Computed values

MgZrNi2 in Fm-3m, +2.25% shear strain between [001] and [110]; PET-MAD-S 1.6 (machine-learned potential) (remark: without LO-TO splitting); highest-frequency Γ mode without LO–TO splitting: 301 cm-1
PbRhAgS₄ in Imma; PET-OMAD-S (machine-learned potential); bulk modulus B_0: 73 GPa
Ag₂Rh in I4/mmm; HSE06; net magnetic moment μ: 0.4 μ_B/atom
CoMnSrAs₂ in F222; PBEsol+DMFT; largest screened d-shell local moment in the paramagnetic phase: 1.370 μ_B; maximum instantaneous local moment of a d shell: 2.400 μ_B; quasi-particle mass in units of the bare band mass: 2.201
NiCu2Sn in Amm2; PBEsol; average volume per atom: 13 Å^3/atom; vs measured: NiCu2Sn (Fm-3m): volume 13.26 Å³/atom (diffraction)
coesite (SiO₂), biaxially strained by -1% in the (010) plane; r2SCAN; strain energy E_s: 1.796 meV/atom; mean in-plane normal stress in the tension-positive convention: -2.519 GPa
BiScO₃ in R3̄; TASK; calculated electronic band gap: 3.6 eV
GaBr₂I in P6₃/mmc, biaxially strained by -0.5% in the (112̄0) plane; r2SCAN; average ε_∞: 4.711; directionally averaged long-wavelength refractive index: 2.170
Zn2GeSiN4 in I-4, -2% biaxial strain in the (001) plane; DD-RSH-CAM; calculated electronic band gap: 4.8 eV
BiIrTi₆ in Pm3̄, biaxially strained by +1.5% in the (001) plane; HSE06; calculated electronic band gap: 0.0 eV
BaSr2CoSi2O8 in P-3m1; HSE06; maximum atom-resolved spin moment: 2.727 μ_B
PtS₂ in Fd3̄m; r2SCAN; bulk modulus B_0: 60 GPa
Sn₃Pb₃Se₂Te₄ in C2/m, biaxially strained by -3% in the (010) plane; r2SCAN (remark: doubtful: differences from other cells or methods may come from unequal k-meshes, smearings or other settings; without LO-TO splitting); highest-frequency Γ mode without LO–TO splitting: 132 cm-1
FeB-type HfSi; PBEsol; bulk modulus B_0: 162 GPa
α-Ti in P63/mmc, +2.4% biaxial strain in the (10-10) plane, other dimensions held; LDA (VWN); near-Fermi-level density of states (DOS, window half-width ≈ 0.2 eV): 1.293 states/eV per atom; avg. Fermi velocity v_F: 2.467 10⁵ m/s
ZnCu₂Au in I4̄m2; SG4; near-Fermi-level density of states (DOS, window half-width ≈ 0.2 eV): 0.294 states/eV per atom; avg. Fermi velocity v_F: 11.01 10⁵ m/s